Computed values

chalcopyrite-type CuPN<sub>2</sub> / r2SCAN meta-GGA / unit-cell parameter a: 4.460 Å / lattice parameter c: 7.671 Å / density ρ: 5.334 g/cc / mean NN distance: 1.757 Å; vs measured: a = 4.503, c = 7.616 Å (powder X-ray diffraction)
ordered Ba<sub>0.5</sub>Ca<sub>0.5</sub>As [P-6m2], -2% uniaxial strain parallel to [1-100] / HSEsol+SOC / cell volume per atom: 30.3 Å^3/atom
AsSeCl [P6<sub>3</sub>mc] / PBEsol+D3(BJ) / m<sub>h</sub>* (harmonic average over directions): 0.780 m0
ScBa<sub>2</sub>TaO<sub>6</sub> [Amm2] / r2SCAN meta-GGA / lowest ω<sub>opt</sub>(Γ) (< 0 if imaginary): 90.85 cm⁻¹ / lattice thermal conductivity at 300 K, averaged over x, y and z: 5.874 W m-1 K-1 / average κ<sub>L</sub> at 300 K (isotopically pure): 5.888 W m-1 K-1
Ru2IrNi2Al5 [P4mm], -3% uniaxial strain along [100] / PET-OMat-S (machine-learned potential) / cell volume per atom: 12.9 Å^3/atom
V5Cr [P4/mmm] / GGA-PBEsol / cell volume per atom: 12.6 Å^3/atom
CrCu<sub>3</sub>Se<sub>4</sub> [P-43m] / optB88-vdW (remark: doubtful: it includes the strain energy of another functional's geometry) / formation enthalpy: -0.29 eV atom⁻¹
ordered Cd<sub>0.25</sub>Hg<sub>0.25</sub>Zn<sub>0.5</sub>S [Cm], at 6 GPa / Stillinger-Weber (force field) / cell volume per atom: 20.8 Å^3/atom